According to r2SCAN+U, BaNiF5 (space group P42/mmc, #131) has a calculated direct gap E_g^dir of 1.94 eV.
According to DFT-HSE06, 6R-lead diiodide (space group R-3m, #166) has a calculated direct gap E_g^dir of 2.93 eV. As measured, PbI2 (P-3m1) has a band gap of 2.3 eV.
According to DFT-HSE06, Cs2TaOF5 (space group I4mm, #107) has a calculated direct gap E_g^dir of 6.91 eV.
At the DFT-HSE06 level, BeB2O4 (space group R-3, #148) shows a calculated direct gap E_g^dir of 9.66 eV and a crystallographic density D_x of 3.18 g cm⁻³.
According to DFT-HSE06, Rb2SnI4 (space group Cmce) has a calculated direct gap E_g^dir of 1.52 eV.
According to DFT-HSE06, Rb2Mg2BiSb (space group P4mm, #99) has a calculated direct gap E_g^dir of 1.42 eV.
According to DFT-r2SCAN, LiNiPO4 (space group Cmcm) has a calculated direct gap E_g^dir of 3.05 eV. Measurements on LiNiPO4 (Pnma) find an optical gap of 5.1 eV (powder, main absorption edge in diffuse reflectance).
At the DFT-HSE06 level, cesium strontium bromide (CsSrBr3) (space group P4/mbm, #127) shows a calculated direct gap E_g^dir of 5.68 eV.
According to DFT-HSE06, BiIrS3 (space group Pnma) has a calculated direct gap E_g^dir of 1.84 eV.
According to DFT-HSE06, magnesium fluoroborate (Mg(BF4)2) (space group P21, #4) has a calculated direct gap E_g^dir of 10.51 eV.
At the DFT-HSE06 level, Ba2ZnPuO6 (space group Fm-3m, #225) shows a calculated direct gap E_g^dir of 3.53 eV.
At the DFT-HSE06 level, Bi2MgO6 (space group P42/mnm) shows a calculated direct gap E_g^dir of 1.04 eV. As measured, Bi2MgO6 (P42/mnm) has a band gap of 1.8 eV (approximate, n-type conducting).
At the HSEsol level, LiBaBSe3 (space group P212121, #19) shows a calculated direct gap E_g^dir of 3.74 eV, a crystallographic density D_x of 4.62 g cm⁻³ and an E_hull (compound itself excluded from the hull) of 73 meV/atom.
According to DFT-r2SCAN, LiAlSeBr2 (space group Cc, #9) has a calculated direct gap E_g^dir of 4.13 eV.
At the DFT-PBE level, AlCrO2(OH)2 (space group Pc) shows a calculated direct gap E_g^dir of 2.48 eV.
According to DFT-HSE06, caesium silver bismuth chloride double perovskite has a calculated direct gap E_g^dir of 3.85 eV.
According to DFT-HSE06, CsScMgSb2 (space group I-4m2) has a calculated direct gap E_g^dir of 1.94 eV.
According to DFT-HSE06, Li3TlTiSe4 (space group P-43m, #215) has a calculated direct gap E_g^dir of 3.25 eV.
At the DFT-HSE06 level, Ba2PaP3 (space group C2/m, #12) shows a calculated direct gap E_g^dir of 1.30 eV.
According to DFT-HSE06, thallous bromide (TlBr) (space group R-3, #148) has a calculated direct gap E_g^dir of 2.87 eV. In experiments on TlBr (Pm-3m), the smallest direct gap is 3.02 eV.
At the DFT-HSE06 level, Li5PO (space group Cmc21) shows a calculated direct gap E_g^dir of 2.79 eV.
At the DFT-r2SCAN level, V2P2O7 (space group C2/m, #12) shows a calculated direct gap E_g^dir of 2.78 eV.
According to DFT-HSE06, BaC2O4F2 (space group Ccce) has a calculated direct gap E_g^dir of 7.59 eV.
According to r2SCAN+rVV10, PuSeI (space group Pmmn) has a calculated direct gap E_g^dir of 0.18 eV.